Calculated properties

Calculations on monoclinic NiHf4Ge4 (C2/m, #12) with SG4 yield a DOS within ~0.4 eV of E_F of 0.447 states/eV per atom.
With PET-OMat-S (machine-learned potential), we obtain for the (11-20) surface of Hf4ZnAlN2 (P-6m2) (6.4 Å film) a surface energy γ of 1.75 J/m2.
Calculations on the tetragonal ZnCaBa (110) surface (P4/nmm, #129) (5.4 Å thick) with HSE12s yield an electron work function of 2.58 eV.
With DFT-r2SCAN, we obtain for monoclinic Ag3KTe2 (C2/m, #12) an a-axis length of 17.47 Å, a cell length b of 4.578 Å, a c-axis lattice parameter of 9.185 Å, a ρ of 6.109 g/cm³, an average nearest-neighbor distance of 2.916 Å and a β angle of the conventional unit cell of 113.9 deg. When it is measured, a = 17.43, b = 4.587, c = 9.044 Å (published crystal structure, on the paper's own axes).
Calculations on the tetragonal Al2Ga2Eu (100) surface (I4/mmm, #139) (4.2 Å thick) with PBEsol+SOC yield a DOS within ~0.2 eV of E_F of 1.276 states/eV per atom, a highest spin moment of any atom of 6.555 μ_B and a largest absolute orbital contribution to an atom's magnetic moment of 0.368 μ_B.
With DFT-PBEsol, we obtain for the cubic AlMnCrTi (110) surface (F-43m, #216) (4.2 Å thick) a surface energy γ of 2.37 J/m2.
With DFT-HSE06, we obtain for the gamma′-Co3Ta (311) surface (5.4 Å thick) a total magnetic moment per atom of 0.85 μB per atom.
Calculations on the Mg_{Ag} defect in tetragonal InAg2Au (I4/mmm, #139) (substituted fraction x = 1/18) with DFT-PBEsol (remark: doubtful) yield a substitutional energy of -0.62 eV.
Calculations on the neutral V_{N} defect in monoclinic NiC2N2S2 (C2/m, #12) (42-atom simulation cell) with r2SCAN+rVV10 yield a mean outward NN displacement Δr around the defect of -1.155 Å and a maximum atomic displacement in the host lattice of 1.325 Å.
Calculations on an atomically thin sheet of MoSnSe4 with optB86b-vdW yield an electron work function of 5.52 eV.
Calculations on the neutral V_{In} defect in tetragonal Sn2InCu (P4/mmm, #123) (32-atom simulation cell) with HSEsol yield a DOS within ~0.4 eV of E_F of 0.339 states/eV per atom.
Calculations on the monoclinic Sn3Ir2 (010) surface (C2/c, #15) (12.0 Å thick) with DFT-PBEsol yield an electron work function of 4.29 eV.
With DFT-r2SCAN, we obtain for the Te_{As} defect (site 5 of 6) in triclinic AlGa2B3As6 (P1, #1) (substituted fraction x = 1/24) an a-axis length of 3.681 Å, a cell length b of 7.528 Å, a c-axis lattice parameter of 8.244 Å, an average distance from the impurity site to its closest neighbour of 2.349 Å and a volume change per atom of 1.075 %.
With DFT-HSE06, we obtain for a neutral Ca-on-Cd antisite in CaH2CdO2Cl2 (P3m1) (32-atom cell) a mean outward NN displacement Δr around the defect of 0.113 Å and a maximum atomic displacement in the host lattice of 0.260 Å.
Calculations on a neutral La vacancy (8-fold site) in La3YGa4 (P4/mmm) (32-atom cell) with vdW-DF2 yield a DOS within ~0.4 eV of E_F of 0.745 states/eV per atom.
Calculations on the tetragonal NaCsPo (100) surface (P4/nmm, #129) (10.7 Å thick) with HSEsol (remark: doubtful: it includes the strain energy of another functional's geometry) yield a surface energy γ of 0.25 J/m2.
With DFT-r2SCAN, we obtain for orthorhombic IrY4Si7 (Cmmm, #65) (two solute atoms near each other) a closest separation of the Ir atom pair of 2.544 Å.
With DFT-HSE06, we obtain for tetragonal MoW (P4/nmm, #129) a DOS within ~0.4 eV of E_F of 0.388 states/eV per atom.
Calculations on Li substituting for Pd in FeCoPd2P2 (P-4m2) (1 in 8) with DFT-PBEsol yield a DOS within ~0.4 eV of E_F of 0.585 states/eV per atom.
Calculations on the neutral F_{i} defect in monoclinic In7As5Sb2 (Cm, #8) (pure-element reservoirs, 42-atom supercell) with DFT-PBEsol yield an E_form of -2.39 eV.
With optB86b-vdW, we obtain for Sb substituting for Te (next to 4 Cd) in Mg3Cd3Se4Te2 (P3m1) (1 in 8) (remark: doubtful: the moment doesn't fit the electron count, so bands are partly filled on this k-mesh) a total spin magnetic moment of the cell of 0.556 μ_B and a highest spin moment of any atom of 0.118 μ_B.
With DFT-PBEsol, we obtain for the neutral C_{i} defect in orthorhombic Ti3TaC4 (Cmmm, #65) (pure-element reservoirs, 32-atom supercell) an E_form of 3.93 eV.
With DFT-HSE06, we obtain for the tetragonal Ni5Co (101) surface (P4/mmm, #123) (7.1 Å thick) (remark: doubtful: the cells may be in different spin or electronic states, so their differences needn't come from the stated change) an electron work function of 4.18 eV.
Calculations on the neutral N_{i} defect in cubic SnNi7 (Fm-3m, #225) (Sn-rich limit, 32-atom supercell) with OFR2 (remark: doubtful: it includes the strain energy of another functional's geometry) yield an E_form of -0.29 eV.
Calculations on the Pd_{Pt} defect in tetragonal PtRh3Y4 (P4/mmm, #123) (substituted fraction x = 1/4) with PET-OMat-S (machine-learned potential) yield a substitutional energy of 0.63 eV.
Calculations on Y2Mo2Ge2C (C2/m) with DFT-r2SCAN yield a shortest nearest-neighbor distance of 2.002 Å.
Calculations on rhombohedral Tl2YRbI6 (R3, #146) with DD-RSH-CAM yield a computed bandgap energy of 4.73 eV.
Calculations on Cd substituting for In (site 1 of 2) in YScInN3 (C2) (1 in 6) with DFT-HSE06 (remark: doubtful: it includes the strain energy of another functional's geometry) yield a substitutional energy of 2.10 eV.
With DFT-PBEsol, we obtain for the tetragonal RuMnNbTi (110) surface (P4mm, #99) (15.0 Å thick) a surface energy γ of 2.85 J/m2.
Calculations on the Hf_{V} defect in zircon scandium vanadate (substituted fraction x = 1/8) with DFT-r2SCAN yield a total spin magnetic moment of the cell of 1 μ_B and a highest spin moment of any atom of 0.131 μ_B.
With PBEsol+DMFT, we obtain for Ag substituting for Pd in MnFe5PtPd (Amm2) (1 in 4) a highest long-lived on-site d-electron moment in the paramagnetic (PM) phase of 3.702 μ_B and a largest unscreened (instantaneous) d-shell local moment of 3.833 μ_B.
With DFT (LDA), we obtain for the neutral V_{P} defect (site 1 of 5) in rhombohedral Ga4BP5 (R3m, #160) (40-atom simulation cell) (remark: doubtful: the moment doesn't fit the electron count, so bands are partly filled on this k-mesh) a total spin magnetic moment of the cell of 0.779 μ_B and a highest spin moment of any atom of 0.190 μ_B.